Calculated properties

With BEEF-vdW, we obtain for UCoSb (F-43m) (remark: doubtful) a volume of 21.5 Å³ per atom.
Calculations on Al2 Cu1 Ir2 Mn1 Zr2 (P-4m2, tetragonal) (ordered P-4m2 structure with 33% unlike-atom pairs) with GGA-PBEsol yield a volume of 14.8 Å³ per atom.
Calculations on As1 Au1 Sb1 (P213, cubic) (P = 4 GPa) with r²SCAN yield a volume of 21.9 Å³ per atom.
Calculations on C2H8CdI2N4S2 (P21/c, monoclinic) with rVV10 yield a volume of 15.5 Å³ per atom. As measured, it has a volume of 15.94 Å³/atom (293 K, diffraction).
Calculations on Ag1 Au1 Ga2 Sm1 (P4/nmm, tetragonal) with GGA-PBEsol yield a volume of 20.2 Å³ per atom.
Calculations on Mn4N (tetramanganese nitride) (Pm-3m, cubic) (-0.8% uniaxial strain parallel to [111]) with HSE (remark: doubtful) yield a volume of 13.5 Å³ per atom. In the lab, unstrained Mn4N (Pm-3m) shows a volume of 11.57 Å³/atom (diffraction).
Calculations on Ge1 Hg1 Li2 S3 Se1 (Cm, monoclinic) with HSE yield a volume of 22.0 Å³ per atom.
With GGA-PBEsol, we obtain for C3 In4 (R-3m, rhombohedral) (+3% uniaxial strain parallel to [11-20]) a volume of 16.9 Å³ per atom.
With rMS-RPBEl, we obtain for Fe1 Mn2 Sn1 (P4/mmm, tetragonal) (remark: doubtful) a volume of 14.5 Å³ per atom.
With r²SCAN, we obtain for Au3 C6 N6 Na1 Pd1 (P312, trigonal) a volume of 16.7 Å³ per atom.
With HSE, we obtain for Mg2 S1 Se1 (P-4m2, tetragonal) (-3% uniaxial strain parallel to [100]) a volume of 24.1 Å³ per atom.
With r²SCAN, we obtain for Cs4Rb4ZnHgBi4 (C2/m) (at 1 GPa) a volume of 50.0 Å³ per atom.
With GGA-PBEsol, we obtain for Mo1 Ti2 Zr1 (P4/mmm, tetragonal) a volume of 17.4 Å³ per atom.
With r²SCAN, we obtain for Ag5Al6 (Immm) a volume of 17.0 Å³ per atom.
With PET-OMat-S (machine-learned potential), we obtain for Gd2 Mo1 O6 (I-42m, tetragonal) (P = 16 GPa) a volume of 13.5 Å³ per atom.
Calculations on Al2 Cu4 In2 S6 Se1 Te1 (P1, triclinic) (P = 0.5 GPa) with r²SCAN yield a volume of 21.0 Å³ per atom.